Computed values

We ran PET-OMat-S (machine-learned potential) on cubic Laves phase ZrZn2 and found that its shear modulus (VRH average) is 55.41 GPa, its polycrystalline Young's modulus (Hill) is 140.4 GPa, its elastic stiffness c11 is 176.5 GPa, its elastic stiffness c12 is 62.58 GPa and its elastic stiffness c44 is 54.40 GPa.

When AgAl7 (Pmmm) is calculated with MACE-MPA-0 (machine-learned potential), the shear modulus (VRH average) is 23.82 GPa and the polycrystalline Young's modulus (Hill) is 65.12 GPa.

We ran EAM (force field) on AgCu2Al2 (R3m) and found that its shear modulus (VRH average) is 34.81 GPa, its polycrystalline Young's modulus (Hill) is 94.71 GPa, its elastic stiffness c11 is 174.1 GPa, its elastic stiffness c12 is 90.57 GPa, its elastic stiffness c13 is 79.40 GPa and its elastic stiffness c33 is 172.5 GPa.

We ran DFT-PBE on delafossite AgAlO2 (R-3m) and found that its shear modulus (VRH average) is 58.63 GPa, its polycrystalline Young's modulus (Hill) is 155.7 GPa, its elastic stiffness c11 is 276.3 GPa, its elastic stiffness c12 is 77.80 GPa and its elastic stiffness c13 is 55.61 GPa.

When Ga3Al3As5Sb (P3m1) is calculated with DFT-PBEsol, the shear modulus (VRH average) is 37.43 GPa, the polycrystalline Young's modulus (Hill) is 94.49 GPa, the elastic stiffness c11 is 122.2 GPa, the elastic stiffness c12 is 43.84 GPa, the elastic stiffness c13 is 33.08 GPa and the elastic stiffness c33 is 131.9 GPa.

When Zr5C2N3 (R-3m) is calculated with PET-OMat-S (machine-learned potential), the shear modulus (VRH average) is 144.3 GPa, the polycrystalline Young's modulus (Hill) is 357.8 GPa, the elastic stiffness c11 is 419.2 GPa, the elastic stiffness c12 is 130.3 GPa, the elastic stiffness c13 is 142.3 GPa and the elastic stiffness c33 is 397.3 GPa.

When TaSi4C5 (Imm2) is calculated with PET-MAD-S 1.6 (machine-learned potential), the shear modulus (VRH average) is 125.5 GPa, the polycrystalline Young's modulus (Hill) is 313.3 GPa, the ν_H is 0.248, the polycrystalline P-wave velocity is 8.409 km/s, the speed of sound (shear waves, polycrystal) is 4.865 km/s and the elastic Debye temperature θ_D is 721.4 K.

When Sr2Au2SiGe (Pmm2) is calculated with PET-OMat-S (machine-learned potential), the shear modulus (VRH average) is 24.55 GPa and the polycrystalline Young's modulus (Hill) is 64.15 GPa.

We ran DFT-r2SCAN on double perovskite LiSr2ReO6 (Fm-3m) and found that its shear modulus (VRH average) is 60.29 GPa, its polycrystalline Young's modulus (Hill) is 151.8 GPa, its elastic stiffness c11 is 163.7 GPa, its elastic stiffness c12 is 75.83 GPa and its elastic stiffness c44 is 74.51 GPa.

We ran DFT-PBEsol on wurtzite CdSe (P63mc) and found that its shear modulus (VRH average) is 15.16 GPa, its polycrystalline Young's modulus (Hill) is 41.50 GPa, its elastic stiffness c11 is 74.16 GPa, its elastic stiffness c12 is 45.25 GPa and its elastic stiffness c13 is 38.23 GPa. In the lab, it shows a shear modulus of 15 GPa (polycrystal, 298 K), a Young's modulus of 42.17 GPa (polycrystal, 295 K, from pulse-echo speeds of sound), a C11 of 74.9 GPa (single crystal, 300 K), a C12 of 45.2 GPa (hexagonal, single crystal, constant electric field) and a C13 of 39.4 GPa.

We ran PET-OMAD-S (machine-learned potential) on HfTi3Si2Ge2 (Pm) and found that its shear modulus (VRH average) is 81.69 GPa, its polycrystalline Young's modulus (Hill) is 204.5 GPa, its ν_H is 0.252, its polycrystalline P-wave velocity is 5.951 km/s, its speed of sound (shear waves, polycrystal) is 3.429 km/s and its elastic Debye temperature θ_D is 453.3 K.

When In4PAsSb2 (Ama2) is calculated with SevenNet-0 (machine-learned potential), the shear modulus (VRH average) is 12.58 GPa, the polycrystalline Young's modulus (Hill) is 34.15 GPa, the ω_max(Γ) of the simulation cell is 280.4 cm^-1 and the ΔE relative to the I-4 configuration is 3.990 meV atom⁻¹.

When NbPdSi2 (Pmma) is calculated with PET-OMat-S (machine-learned potential), the shear modulus (VRH average) is 55.54 GPa, the polycrystalline Young's modulus (Hill) is 146.3 GPa, the ν_H is 0.317, the polycrystalline P-wave velocity is 5.473 km/s, the speed of sound (shear waves, polycrystal) is 2.830 km/s and the elastic Debye temperature θ_D is 380.0 K.

We ran PET-OMat-S (machine-learned potential) on Cd2Zn2S3Se (P3m1) and found that its shear modulus (VRH average) is 22.43 GPa, its polycrystalline Young's modulus (Hill) is 59.39 GPa, its elastic stiffness c11 is 85.37 GPa, its elastic stiffness c12 is 42.87 GPa, its elastic stiffness c13 is 36.38 GPa and its elastic stiffness c33 is 105.5 GPa.

We ran DFT-PBEsol on Ga2AlSb3 (I-4m2) and found that its shear modulus (VRH average) is 30.38 GPa, its polycrystalline Young's modulus (Hill) is 76.37 GPa, its elastic stiffness c11 is 98.17 GPa, its elastic stiffness c12 is 20.78 GPa and its elastic stiffness c13 is 38.27 GPa.

When ordered Ta0.5Nb0.5Se4 (P422) is calculated with MACE-MPA-0 (machine-learned potential), the shear modulus (VRH average) is 32.14 GPa, the polycrystalline Young's modulus (Hill) is 79.63 GPa, the elastic stiffness c11 is 109.6 GPa, the elastic stiffness c12 is 32.61 GPa, the elastic stiffness c13 is 15.52 GPa and the elastic stiffness c33 is 111.7 GPa.